First-principles data

compound	symmetry	system	experiment	method	remark	result
KLaSn2O6	Amm2, orthorhombic	biaxially strained by +1% in the (010) plane	-	PBE	-	theoretical smallest direct gap 1.491 eV
BaScGa8	C2/m, monoclinic	-	-	PBEsol	-	lattice constant a 11.35 Å; lattice constant b 4.598 Å; lattice constant c 8.187 Å; density 6.123 g/cm³; mean distance to the nearest neighbour 2.653 Å; β of the conventional cell 110.0 °
La2TaNbO8	P2, monoclinic	uniaxial strain ε = +1% along [001]	-	AM05	-	theoretical smallest direct gap 3.642 eV
WSO6	P4/mmm, tetragonal	-	-	r2SCAN+rVV10	doubtful	density of states within about 0.2 eV of the Fermi level 0.053 states/eV per atom
Ir2Au2Ga3Al3	Pm, monoclinic	-	-	revPBE	doubtful: it includes the strain energy of another functional's geometry	energy of formation -0.4 eV per atom
AuAg3	P-6m2, hexagonal	-	-	WC	-	volume 17 Å³ per atom
Ge2SiN4	Pm, monoclinic	uniaxial strain ε = -1% along [010]	-	LDA	-	volume 11 Å³ per atom
Hg2Zn6S7Se	P3m1, trigonal	biaxially strained by -2% in the (11-20) plane	-	Stillinger-Weber (force field)	-	volume 21 Å³ per atom
Ti2CN	R-3m	+1.2% uniaxial strain along [1-100]	-	PBE	-	volume 10 Å³ per atom
Ge3C5	Cm, monoclinic	-	-	LDA	-	volume 12 Å³ per atom
CaAgAs	P-62m	-	-	PET-MAD-S 1.6 (machine-learned potential)	without LO-TO splitting	top optical phonon 238 cm⁻¹
Y3Si6N11	P4bm	-	-	PET-OMAD-S (machine-learned potential)	-	energy of formation -1.5 eV per atom
TiSeTe	-	two-dimensional (2D) nanosheet, lattice fixed to that of ZrSeTe	-	PBEsol	-	density of states within about 0.2 eV of the Fermi level 0.245 states/eV per atom
ReSSe	-	two-dimensional (2D) nanosheet	-	PBE	-	density of states within about 0.2 eV of the Fermi level 0.686 states/eV per atom; mean in-plane Young's modulus of the sheet 91.09 N/m
TlGaBi2	P4/mmm, tetragonal	uniaxial strain ε = -1.6% along [100]	-	LAK	-	volume 33 Å³ per atom
FeIr2Ni	P4/mmm, tetragonal	-	-	PBE	doubtful	spin polarisation near the Fermi level 27.96 %
PbCdSSe	P63mc, hexagonal	uniaxial ε_[0001] = -2.25%, ε⊥ = 0	-	PBE	without LO-TO splitting	top optical phonon 212 cm⁻¹
Ti3Mn	Pm-3m, cubic	-	-	SevenNet-0 (machine-learned potential)	-	volume 15 Å³ per atom
MgZn3O4	Cc, monoclinic	-	-	rigid-ion Morse (force field)	-	energy relative to the Pm order 0.032 meV/atom
TlGaTe2 (thallium gallium telluride)	I4/mcm, tetragonal	-	volume = 30.48 Å³/atom (diffraction)	PBEsol	-	volume 29 Å³ per atom
BaSr2Mn3O9	P-3m1, trigonal	-	-	LAK	not the ground state; doubtful: it includes the strain energy of another functional's geometry	energy of formation -2.6 eV per atom
BiSbS3	-	two-dimensional (2D) nanosheet, ΔL/L0 = +1.5% along the in-plane direction orthogonal to a shortest lattice vector, other dimensions clamped	-	PBEsol	-	mean distance to the nearest neighbour 2.727 Å; height between the outermost atoms 6.480 Å; shortest distance from Bi to its first shell of neighbours 2.715 Å; longest distance from Bi to its first shell of neighbours 2.954 Å
La2MoFeGe2	P-4m2, tetragonal	-	-	SevenNet-0 (machine-learned potential)	doubtful: it relaxed to a cell whose proportions differ from the given one's by over 8%	energy of formation -0.5 eV per atom
C (carbon)	Fd-3m, cubic	-	electron mass = 0.386 m_e (diamond, single crystal, conductivity, time-resolved cyclotron resonance)	PBE	-	mean electron mass 0.40 electron masses